Computed values

trigonal ScInAl2N4 (P3m1), -2.25% biaxial strain in the (11-20) plane, other dimensions held
functional: DFT-PBE
harmonic average of the effective mass of holes over crystal directions: 0.762 m₀
strain-induced change in total energy: 15.69 meV per atom
avg. in-plane stress (+ = tension): -8.826 GPa

orthorhombic Ta2CSi (Pmmn)
functional: DFT-r2SCAN
near-Fermi-level density of states (DOS, window half-width ≈ 0.2 eV): 0.469 states/eV per atom

trigonal AlSbO4 (P3_121), -1.5% biaxial strain in the (0001) plane
functional: PBE+D4
computed minimum direct energy gap: 2.685 eV

tetragonal Sn4ZnSe5 (I4/mmm), at 1 GPa
functional: DFT-PBEsol
volume per atom: 24.7 Å³/atom

hexagonal TaMoC2 (P-6m2)
functional: PET-OMat-S (machine-learned potential)
C44: 105.2 GPa
Hill-averaged Poisson ratio: 0.349
polycrystalline P-wave velocity: 5.938 km s⁻¹
transverse wave speed cT in a polycrystalline solid: 2.859 km s⁻¹
Debye temperature from elastic wave velocities: 410.7 K

rhombohedral Sb3As (R-3m), +3% biaxial strain in the (0001) plane
functional: DFT (LDA)
volume per atom: 28.3 Å³/atom

hexagonal Nb6AlSiC4 (P-6m2), +3% shear strain between [11-20] and [1-100]
functional: PET-MAD-S 1.6 (machine-learned potential)
strain-induced change in total energy: 3.647 meV per atom
shear stress: 3.007 GPa

cubic RuNi2Cd (Fm-3m)
functional: DFT-PBEsol
volume per atom: 13.3 Å³/atom

HfZrGeSiO8 (I-4), +1.6% biaxial strain in the (001) plane, other dimensions held
functional: DFT-PBE
remark: doubtful
harmonic average of the effective mass of holes over crystal directions: 1.593 m₀

trigonal Ga5AlP3Sb3 (P3m1)
functional: DFT-PBE
unit-cell edge length a: 4.132 Å
length of lattice vector c: 20.49 Å
density ρ: 4.571 g/cm³
mean nearest-neighbour distance: 2.481 Å

IrRhAl2 (P4/mmm)
functional: DFT-r2SCAN
heat of formation: -1.12 eV atom⁻¹

CuAg3O2 (R-3m)
functional: r²SCAN+D3(BJ)-ATM
heat of formation: -0.24 eV atom⁻¹

hexagonal AlBNSb (P-6m2), on the lattice of AlBNAs
functional: PET-MAD-S 1.6+D3(BJ) (machine-learned potential)
remark: doubtful: it relaxed to a cell whose proportions differ from the given one's by over 8%
C11: 521.0 GPa
C12: 355.1 GPa
C13: 21.05 GPa
C33: 19.95 GPa
C44: -13.49 GPa

tetragonal Fe4Co3Pt (P4/mmm), on the lattice of Fe4Co3Ni
functional: DFT (LDA)
total magnetic moment per atom: 2.00 Bohr magnetons per atom

RuNiAl2 (Cmmm)
functional: DFT-PBE
near-Fermi-level density of states (DOS, window half-width ≈ 0.2 eV): 0.242 states/eV per atom

W2MoS3Se3, nanosheet, -1.2% uniaxial strain in its plane, at right angles to a shortest lattice vector
functional: DFT-PBEsol
remark: doubtful
ionization energy: 5.32 eV

cubic BaNbO3, +4.5% shear strain between [110] and [001]
functional: DFT-PBEsol
near-Fermi-level density of states (DOS, window half-width ≈ 0.2 eV): 0.246 states/eV per atom
strain-induced change in total energy: 6.847 meV per atom
shear stress: 3.661 GPa

tetragonal CuAlSiSe4 (I-4)
functional: DFT-PBE
electron band mass: 0.19 m₀

monoclinic Al6P2As3Sb (Cm), +0.8% uniaxial strain along [001]
functional: GFN1-xTB (tight binding)
lowest optical phonon frequency at Γ (imaginary shown as negative): 47.93 1/cm

hcp Co (P6_3/mmc)
functional: DFT-PBEsol
volume per atom: 10.3 Å³/atom
experiment: volume 11.08 Å³/atom (diffraction)

NbIr3 (Pm-3m)
functional: DFT-PBE
near-Fermi-level density of states (DOS, window half-width ≈ 0.2 eV): 0.400 states/eV per atom
⟨vF⟩: 5.932 10⁵ m/s
Voigt–Reuss–Hill shear modulus: 208.8 GPa
E_VRH: 513.9 GPa
C11: 529.6 GPa
C12: 212.6 GPa

hexagonal AlB2N3 (P6_3/mmc)
functional: PBE+D3(BJ)
remark: without LO-TO splitting
highest phonon wavenumber at q = 0 (without LO–TO splitting): 1418 1/cm

Ruddlesden-Popper Sr2SnO4 (I4/mmm), -2% biaxial strain in the (001) plane
functional: DFT-r2SCAN
strain perpendicular to the (001) plane: 1.333 %

monoclinic Re2Mo2SeTe7 (Pm)
functional: optB88-vdW
remark: doubtful: it includes the strain energy of another functional's geometry
heat of formation: -0.02 eV atom⁻¹

orthorhombic In3GaP4 (Amm2), -0.75% biaxial strain in the (001) plane
functional: DFT (LDA)
electron band mass: 0.06 m₀

trigonal C3Si5 (P3m1)
functional: DFT-PBEsol
density ρ: 3.202 g/cm³
mean nearest-neighbour distance: 1.886 Å
unit-cell edge length a: 2.736 Å
length of lattice vector c: 14.11 Å
C-site bond length averaged over the 4 nearest neighbours: 1.749 Å

monoclinic CdMgCl4 (C2/m)
functional: DFT-PBE
harmonic average of the effective mass of holes over crystal directions: 1.528 m₀

graphite (C) (P6_3/mmc), -0.8% biaxial strain in the (0001) plane
functional: rev-vdW-DF2
unit-cell edge length a: 2.446 Å
length of lattice vector c: 6.628 Å
density ρ: 2.323 g/cm³
mean nearest-neighbour distance: 1.412 Å
minimum first-shell distance around C: 1.412 Å
longest C bond length in the first coordination shell: 1.412 Å
experiment: unstrained C (graphite, P63/mmc): a = 2.456, c = 6.706 Å; unstrained C (lonsdaleite (hexagonal diamond), P63/mmc): density 3.51 g/cm³ (calculated density)

trigonal Nb3CO2 (P-3m1)
functional: DFT-PBE
near-Fermi-level density of states (DOS, window half-width ≈ 0.2 eV): 0.378 states/eV per atom

SnZrF6, sheet, -0.5% biaxial strain in its plane
functional: DFT-PBE
mean nearest-neighbour distance: 2.083 Å
height difference Δz between the highest and lowest atoms: 4.463 Å
minimum first-shell distance around Zr: 2.053 Å
longest Zr bond length in the first coordination shell: 2.229 Å

C15 ZrW2, -3.6% biaxial strain in the (001) plane, other dimensions held
functional: MACE-MPA-0 (machine-learned potential)
strain-induced change in total energy: 86.50 meV per atom
avg. in-plane stress (+ = tension): -22.86 GPa

tetragonal TlLiI2 (P4/mmm)
functional: DFT-HSE06
computed band gap: 2.19 eV